First-principles data

According to r2SCAN+rVV10, VInSbF6 [P3] has a mean atomic volume of 16.1 Å³ per atom.
At the r2SCAN level, TaNb$_{2}$Co$_{2}$Mo [#65] (on the lattice of TaNb2W2Mo) shows a lowest zone-center optical phonon frequency (negative if imaginary) of 47.80 cm⁻¹.
At the PET-MAD-S 1.6 (machine-learned potential) level, YPdLi$_{4}$ [#216] shows a Voigt–Reuss–Hill shear modulus of 3.54 GPa, a modulus of elasticity (Hill average) of 10.31 GPa, an elastic stiffness constant C$_{11}$ of 55.31 GPa, an elastic stiffness constant C$_{12}$ of 32.34 GPa, an elastic stiffness constant C$_{44}$ of 1.15 GPa and a Poisson's ratio (Voigt–Reuss–Hill average) of 0.457.
At the r2SCAN+D3(BJ) level, ZrPt3S3Se5 [Pm] shows a hole eff. mass (directional harmonic avg.) of 0.713 m0.
According to PET-OMat-S (machine-learned potential), AlB$_{3}$N$_{4}$ [#115] (+3% uniaxial strain along [110]) has a mean atomic volume of 7.1 Å³ per atom.
According to PBEsol, FeMg2 [Cmcm] has a magnetic moment per atom of 0.75 μB per atom.
According to SevenNet-l3i5 (machine-learned potential), TaRh$_{2}$ [#63] (-3.6% biaxial strain in the (010) plane) has an E(ε) − E(0) of 38.35 meV per atom and an average in-plane stress (tensile positive) of -12.29 GPa.
At the OFR2 level, AgCuPbSiTe4 [I-4] shows a calculated VBM–CBM gap of 0.45 eV.
According to PBEsol+DMFT, PdInSb [#69] has a highest long-lived on-site d-electron moment in the paramagnetic (PM) phase of 0.014 Bohr magnetons, a maximum equal-time d-shell moment of 0.695 Bohr magnetons and a quasiparticle mass renormalisation of 1.007.
According to DD-r2SCANH+SOC, P2Te2O7 [C2/m] has a calculated direct band gap of 3.556 eV.
As measured, In0.8Ga0.2As (alloy, zinc blende, F-43m) has a band gap of 0.51 eV (film, 300 K, photoluminescence). At the r2SCAN level, ordered In$_{0.8}$Ga$_{0.2}$As [#44] shows a calculated VBM–CBM gap of 0.15 eV.
At the rVV10 level, AsFCl2 [Cm, #8] (at 3 GPa) (remark: without LO-TO splitting) shows a highest optical phonon frequency at Γ of 461 cm⁻¹.
According to PBEsol, Cs4BeSb2 [R-3m] (on the lattice of Cs4BeAs2) has a calculated direct band gap of 1.558 eV.
According to r2SCAN+rVV10, CoPdAg$_{2}$In [#156] has a mean density of states in a window of roughly ±0.2 eV centred on E$_{F}$ of 0.492 states/eV per atom, a spin polarization around the Fermi energy of -25.34 % and a maximum local spin moment of 2.085 Bohr magnetons.
According to PBEsol, LiYSe2 [I41/amd] has an enthalpy of formation of -1.71 eV/atom.
In the lab, unstrained ScCuO2 (R-3m) shows a volume of 12.75 Å³/atom (diffraction). According to PBEsol, delafossite ScCuO2 [R-3m] (-0.8% uniaxial strain along [1-100]) has a mean atomic volume of 12.5 Å³ per atom.